Simulation summary

A neutral H interstitial defect (H_i) in Sc-Al compound ScAl (R-3m, no. 166) (under +4.5% of biaxial strain in the (111) plane, 32-atom cell) was studied in PBEsol, where its D(E) averaged from about 0.4 eV below to about 0.4 eV above EF equals 0.630 states/eV per atom.

Within PBEsol, the (11-20) surface of TiSi3C4 (P3m1) (4.7 Å film) is found to have a nearest-neighbor distance averaged over all atoms of 1.840 Å, a separation of the film's two opposite outermost atomic planes of 3.479 Å and a shortest interatomic distance of 1.780 Å.

Neutral Si on the Ge site (Si_Ge) in GeSi3C3Sn (Cm, no. 8) (32-atom cell, from the pure elements) was studied in r²SCAN, where its ΔEf equals -0.18 eV.

Within PET-OMat-S (machine-learned potential), InGaAlAs3 (P3m1) is found to have a cell volume per atom of 25.6 Å³ per atom.

LaRhSi3 (I4mm) was studied in MACE-MPA-0 (machine-learned potential), where its formation energy from the elements equals -0.85 eV atom⁻¹.

A sheet of ZrSn2S6 (C2/m) (1 layer) was studied in LDA, where its calculated E_gap equals 0.80 eV.

LaAlO3 (Imma) was studied in MACE-MPA-0 (machine-learned potential), where its cell volume per atom equals 11.2 Å³ per atom. In experiments on LaAlO3 (Pm-3m), the volume is 11.11 Å³/atom (diffraction).

The (0 1 0) facet of GaIn2As2Sb (Imm2, no. 44) (13.1 Å film) was studied in HSE03, where its calculated smallest direct gap equals 0.879 eV.

The (11-20) facet of Al4GaAs4Sb (R3m, no. 160) (6.1 Å film) was studied in PBEsol, where its ionisation energy equals 5.14 eV.

The (1 0 1) facet of Co2B (cobalt boride) (I4/mcm, no. 140) (6.4 Å film) was studied in PBEsol, where its surface energy equals 3.13 J m-2.

Neutral Mg on the Li site (Mg_Li) in LiMgN (lithium magnesium nitride) (Pnma, no. 62) (24-atom cell, from the pure elements) was studied in PBEsol, where its ΔEf equals 1.70 eV.

The (010) surface of Al2PAs (Cm) (11.9 Å film) was studied in PBEsol, where its ionisation energy equals 5.52 eV.

The (10-10) surface of 4H-SiC (P63mc) (10.7 Å film, hydrogen-capped) was studied in PBE+D3(BJ), where its ionisation energy equals 5.00 eV.

The (100) surface of Sr2Ca2Bi2O (Imm2) (9.6 Å film) was studied in PBE+D3, where its calculated smallest direct gap equals 0.538 eV.

the Ba-Sr-Al compound Ba4SrAl9 (R3m, no. 160) was studied in PBE, where its cell volume per atom equals 27.5 Å³ per atom.

Within HSE06, the (1 0 0) facet of Si3Ge2Sn (Imm2, no. 44) (8.1 Å film, hydrogen-capped) is found to have a calculated E_gap of 1.57 eV.

Within MACE-MPA-0 (machine-learned potential), Al4Ga4N2As5P (Cm, no. 8) is found to have a Hill shear modulus of 33.82 GPa, an aggregate Young's modulus Y (VRH) of 88.37 GPa, a highest Gamma-point phonon wavenumber of the calculated cell of 501.6 1/cm, a mixing energy relative to Ga2Al2NP3 and Ga2Al2NAs3 in the Cm structure of 13.30 meV per atom, a Poisson's ratio νH in the Hill approximation of 0.306 and an empirically estimated Vickers hardness of 5.107 GPa.

Ge4SnSiN8 (I-4, no. 82) was studied in PET-MAD-S 1.6 (machine-learned potential), where its Hill shear modulus equals 99.88 GPa, its aggregate Young's modulus Y (VRH) equals 257.5 GPa, its highest Gamma-point phonon wavenumber of the calculated cell equals 871.2 1/cm, its mixing energy relative to Ge2SiN4 and Ge2SnN4 in the I-42d structure equals 52.15 meV per atom, its Poisson's ratio νH in the Hill approximation equals 0.289 and its empirically estimated Vickers hardness equals 15.08 GPa.

The (0 1 0) facet of CdZnO2 (cadmium zinc oxide) (Cm, no. 8) (6.8 Å film) was studied in r²SCAN, where its nearest-neighbor distance averaged over all atoms equals 1.972 Å, its separation of the film's two opposite outermost atomic planes equals 5.535 Å and its shortest interatomic distance equals 1.874 Å.

Within LDA, NaLiTa2O6 (Cmmm) is found to have a formation energy from the elements of -2.97 eV atom⁻¹.

The (1 1 0) facet of Co-Cu-Al compound CoCuAl (F-43m, no. 216) (7.7 Å film) was studied in MACE-MPA-0 (machine-learned potential), where its surface energy equals 0.56 J m-2.

YScAl4N6 (yttrium scandium aluminum nitride) (Cm, no. 8) was studied in SevenNet-0 (machine-learned potential), where its formation energy from the elements equals -1.49 eV atom⁻¹.

Neutral Se on the Hg site (Se_Hg) in CdHgSe2 (cadmium mercury selenide) (R3m, no. 160) (28-atom cell) was studied in r2SCAN+rVV10, where its calculated widest band gap in the vicinity of the Fermi level equals 0.515 eV and its calculated highest occupied to lowest unoccupied eigenvalue gap equals 0.515 eV.

Within r²SCAN, Rh3Fe3SiGe2 (P-6, no. 174) (remark: doubtful: it includes the strain energy of another functional's geometry) is found to have a mixing energy relative to FeRhGe and FeRhSi in the P-62m structure of 3.403 meV per atom.

Within PBE, InAl2GaO6 (indium aluminum gallium oxide) (R3, no. 146) is found to have a calculated widest band gap in the vicinity of the Fermi level of 2.906 eV and a calculated highest occupied to lowest unoccupied eigenvalue gap of 2.906 eV.

O at the N position (O_N) in ZrNbN2 (zirconium niobium nitride) (P-6m2, no. 187) (1 in 18) was studied in PBE, where its substitution energy E_sub equals -1.29 eV.

Within PW91, the (1 1 0) facet of L10 GaTi (P4/mmm, no. 123) (9.8 Å film) is found to have a D(E) averaged from about 0.2 eV below to about 0.2 eV above EF of 0.808 states/eV per atom.

Al3In2GaN6 (aluminum indium gallium nitride) (P1, no. 1) was studied in PBE, where its calculated E_gap equals 1.87 eV.

Within PBEsol, WNbO4 (tungsten niobium oxide) (Cmmm, no. 65) is found to have a D(E) averaged from about 0.2 eV below to about 0.2 eV above EF of 0.499 states/eV per atom.

Within PBE, the (10-10) facet of Ni-Pt compound NiPt (R-3m, no. 166) (3.9 Å film) is found to have a surface energy of 1.87 J m-2.

The (1 1 0) facet of Mg-Li-Sn compound MgLiSn (F-43m, no. 216) (4.5 Å film) was studied in AM05, where its surface energy equals 0.50 J m-2.

bcc Fe (Im-3m) was studied in LDA, where its magnetic moment per atom equals 2.06 μB/atom. In the lab, it shows a saturation moment per atom of 2.22 μB (magnetization).